Simulation summary

GaLiCs2Cl6 (P4/mmm, no. 123) by SevenNet-l3i5 (machine-learned potential) -> elastic constant C44 10.58 GPa
rhombohedral Ni3Se2 (R32), -0.5% biaxial strain in the (0001) plane by LDA -> D(E) averaged from about 0.2 eV below to about 0.2 eV above E_F 0.412 states/eV per atom, energy relative to the unstrained structure 0.573 meV per atom, mean in-plane stress σ_∥ (positive = tensile) -1.509 GPa
Ag3YBr6 (Fm-3m), on the lattice of Na3YBr6 by MS2 -> computed minimum vertical band gap 1.089 eV
HfSi3C2Ge2 (P3m1, no. 156) by LDA (remark: doubtful: it includes the strain energy of another functional's geometry) -> formation enthalpy 0.15 eV atom⁻¹
Pt6GeSi2 (P-62m, no. 189), -1% uniaxial strain parallel to [11-20] by BLYP -> computed energy band gap 0.00 eV
NiScP (F-43m, no. 216) by CHGNet 0.3.0 (machine-learned potential) -> V/N 15.3 Å³ per atom
Bi2Au3 (P-3m1, no. 164) by PBEsol -> V/N 23.6 Å³ per atom
zinc-blende CuCl (F-43m, no. 216) by PBE -> V/N 20.0 Å³ per atom [observed: volume = 19.90 Å³/atom (diffraction)]
AuInSe2 (P3m1) by r2SCAN -> computed energy band gap 0.00 eV
Pd3Fe (P4/mmm, no. 123) by PBEsol (remark: not the ground state) -> D(E) averaged from about 0.2 eV below to about 0.2 eV above E_F 0.789 states/eV per atom, average Fermi velocity 4.540 10⁵ m/s, near-E_F spin polarization -38.63 %, arithmetic mean of the Voigt and Reuss shear moduli 77.68 GPa, VRH Young's modulus 206.1 GPa, elastic constant C11 339.6 GPa
GeSb2Se2Te2 (Imm2, no. 44) by PET-OMat-S (machine-learned potential) -> V/N 30.5 Å³ per atom
Cu2IrReP6 (R-3, no. 148), at 4 GPa by TPSS -> D(E) averaged from about 0.2 eV below to about 0.2 eV above E_F 0.437 states/eV per atom
Nb3Ir (Pm-3n), -1.2% biaxial strain in the (001) plane by PBEsol -> V/N 16.4 Å³ per atom [observed: unstrained Nb3Ir (Pm-3n): volume = 16.89 Å³/atom (diffraction)]
CeO (R3m, no. 160) by PBEsol (remark: not the ground state) -> magnetization M 0.06 μ_B/atom
GaIn2NAs2 (Imm2, no. 44) by PET-OMat-S (machine-learned potential) -> lowest Γ-point phonon frequency excluding acoustic modes (imaginary reported as negative) 46.73 cm⁻¹
InLaMgO4 (I4mm, no. 107) by TPSS -> computed minimum vertical band gap 1.793 eV
chalcopyrite InCuTe2, (110) biaxial strain, ε_∥ = +2.25%, ε_⊥ = 0 by PBE+D4 -> energy relative to the unstrained structure 10.23 meV per atom, mean in-plane stress σ_∥ (positive = tensile) 2.268 GPa
W2HfGeO8 (P4/mmm, no. 123) by PBEsol -> formation enthalpy -2.09 eV atom⁻¹
BaZrAu4Al4 (P4mm), at 8 GPa by PBE -> unit cell dimension a 4.286 Å, cell parameter along the c axis 10.44 Å, ρ 9.733 g/cm³, mean nearest-neighbour distance 2.636 Å, distance from zirconium to the closest atom in its first coordination shell 3.234 Å, largest Zr–ligand distance in the first coordination shell 3.261 Å
CrB-type ZrCu, +2% uniaxial strain parallel to [001] by MEAM (force field) (remark: doubtful: it relaxed to a cell whose proportions differ from the given one's by over 8%) -> energy relative to the unstrained structure 1.701 meV per atom, axial stress under uniaxial loading (tensile positive) 1.584 GPa
ZrHfGe2O8 (P2, no. 3), (100) in-plane biaxial strain of -0.5% by HSE06@PBE -> computed energy band gap 5.49 eV
GeSiO4 (Cmmm, no. 65), +1.2% uniaxial strain parallel to [100] by PBE -> static k value 14.0
Sn5Ge3O8 (P4mm), P4mm order with 50% unlike pairs by rVV10 -> lowest Γ-point phonon frequency excluding acoustic modes (imaginary reported as negative) -50.69 cm⁻¹
WHfO4 (P21, no. 4), uniaxial [100] strain of +3.6%, laterally clamped by r2SCAN -> mean nearest-neighbour distance 2.077 Å, distance from tungsten to the closest atom in its first coordination shell 2.036 Å, largest W–ligand distance in the first coordination shell 2.184 Å
SrCaCd2O4 (P4/mmm) by PBE -> unit cell dimension a 4.353 Å, cell parameter along the c axis 6.636 Å, ρ 5.500 g/cm³, mean nearest-neighbour distance 2.317 Å
Mn2FeNi (P2/m), -1.6% biaxial strain in the (001) plane by PBE (remark: doubtful) -> D(E) averaged from about 0.2 eV below to about 0.2 eV above E_F 1.016 states/eV per atom, average Fermi velocity 2.706 10⁵ m/s, near-E_F spin polarization 23.49 %, largest atomic spin magnetic moment 1.997 Bohr magnetons, energy relative to the unstrained structure 7.744 meV per atom, mean in-plane stress σ_∥ (positive = tensile) -7.067 GPa
RuTiPb2O6 (Pmm2, no. 25), (001) in-plane biaxial strain of -1.6% by HSE06 -> computed energy band gap 0.00 eV
ZnMg2O3 (Immm, no. 71), (010) in-plane biaxial strain of -1% by PET-MAD-S 1.6 (machine-learned potential) -> V/N 9.3 Å³ per atom
CrZnTe2 (Pmmm, no. 47) by MACE-MPA-0 (machine-learned potential) (remark: not the ground state) -> formation enthalpy -0.12 eV atom⁻¹
La2ScV (Pmm2) by PBEsol -> D(E) averaged from about 0.2 eV below to about 0.2 eV above E_F 1.225 states/eV per atom, average Fermi velocity 2.309 10⁵ m/s, near-E_F spin polarization -1.65 %, largest atomic spin magnetic moment 2.732 Bohr magnetons
PdPt3Mo2 (Pmm2, no. 25), (001) in-plane biaxial strain of -1% by PET-MAD-S 1.6 (machine-learned potential) -> energy relative to the unstrained structure 4.532 meV per atom, mean in-plane stress σ_∥ (positive = tensile) -4.870 GPa
antifluorite K2Te, (110) in-plane biaxial strain of -1% by PBE -> V/N 46.1 Å³ per atom [observed: unstrained K2Te (Fm-3m): volume = 46.50 Å³/atom (diffraction)]